Calculated properties

* rock-salt europium selenide: BEEF-vdW unit-cell parameter a 6.218 Å [experiment: a = 6.19 Å (NaCl type, 298 K)]
* orthorhombic iron disilicide: DFT-PBE longitudinal wave velocity v_l 8.42 km/s, transverse sound speed c_T 5.09 km/s, Debye temperature T_D 722 K [experiment: Debye temperature = 613 K (calorimetric)]
* fluorite cadmium fluoride (space group Fm-3m): DFT-PBE (remark: of the electrons alone, at long wavelengths) refractive index (RI) 1.69, birefringence 0.000 [experiment: refractive index = 1.53 (at 5500 nm)]
* Ag2Mo2O7 (space group P-1): DFT-PBE (remark: it relaxed far from the starting structure) formation energy from the elements -1.46 eV atom⁻¹
* Nb4AlC3 (space group P63/mmc): revPBE V/N 13.2 A^3/atom
* Na2ZnGe2S6 (space group Cc): MS2 unit-cell parameter a 7.311 Å, lattice constant b 12.353 Å, unit cell dimension c 11.493 Å, β 100.76 °
* potassium trihydrogen selenite (space group Pbcn): PBE+D3 formation energy from the elements -1.10 eV atom⁻¹ [experiment: formation enthalpy = -1329.1 kJ/mol (polycrystal, 298.15 K, solution calorimetry)]
* monoclinic NiP2 (space group C2/c): RPBE V/N 15.3 A^3/atom [experiment: volume = 14.59 Å³/atom (diffraction)]
* perovskite KCuF3 (space group I4/mcm): revPBE+D3 m_spin(Cu) 0.61 μ_B [experiment: ordered moment = 0.48 μB (polytype a, for Cu)]
* Ba6SbB3S12 (space group P2_1/c), r2SCAN+rVV10 optimized structure: HISS computed band-gap energy 3.71 eV
* alpha-lithium iridate (space group C2/m): PBE0 V/N 9.1 A^3/atom
* spinel zinc chromite: r2SCAN+D4 (remark: in its own antiferromagnetic order) total magnetic moment per atom 0.00 μB per atom
* nickel carbonate (space group R-3c): LAK m_spin(Ni) 1.71 μ_B [experiment: ordered moment = 1.9 μB (for Ni, at 4.5 K, by neutron diffraction, on a powder)]
* chalcopyrite cadmium germanium arsenide: r2SCAN-L V/N 25.7 A^3/atom
* MoI2 (space group Cmce): vdW-DF2 total magnetic moment per atom 0.00 μB per atom
* Ba5(BO3)3F (space group Pnma): BEEF-vdW V/N 16.9 A^3/atom [experiment: volume = 16.12 Å³/atom (293 K, diffraction)]